Simulation summary

LiSbF₆ (space group Fm3̄m) by GGA-PBEsol → bulk modulus 32 GPa
La₂Pd₄Pt₂In (space group C2/m) by PET-OMat-S (machine-learned potential) → bulk modulus 110 GPa
HgInPTe (space group R3m) by GGA-PBEsol → bulk modulus 52 GPa
Fe₂RhCo₂NiGa₂ (space group P4̄m2) by SevenNet-l3i5 (machine-learned potential) → bulk modulus 190 GPa
RbHg₂InTe₄ (space group I222) by GGA-PBEsol → bulk modulus 15 GPa
NbSi2 (space group Cmcm) by r²SCAN → bulk modulus 161 GPa [experiment: NbSi2 (P6222): bulk modulus = 191.5 GPa (single crystal, resonant ultrasound spectroscopy)]
ZrVS2Se2 (space group P-6m2) by r²SCAN+D3(BJ) → bulk modulus 44 GPa
La3ScPt4 (space group P4/mmm) by GGA-PBEsol → bulk modulus 106 GPa
ordered Hf₀.₅Zr₀.₅Fe₂ (space group F4̄3m) by GGA-PBEsol → bulk modulus 179 GPa
Be₄FeGe (space group F4̄3m), on the lattice of Be4FeSi by GGA-PBEsol → bulk modulus 204 GPa
Pd₂CuSn₄ (space group R3̄m) by PET-MAD-S 1.6 (machine-learned potential) → bulk modulus 85 GPa
GaB₂P₃ (space group Imm2) by PET-MAD-S 1.6 (machine-learned potential) → bulk modulus 131 GPa
Ba2IrRhSb2F2 (space group P-4m2) by PET-MAD-S 1.6 (machine-learned potential) → bulk modulus 56 GPa
Lu2CS (space group R-3m) by PET-MAD-S 1.6 (machine-learned potential) → bulk modulus 114 GPa
BaScSnF (space group P4/nmm) by GGA-PBEsol → bulk modulus 40 GPa
TiFe₂Cd (space group P4/mmm) by r²SCAN (remark: doubtful) → bulk modulus 102 GPa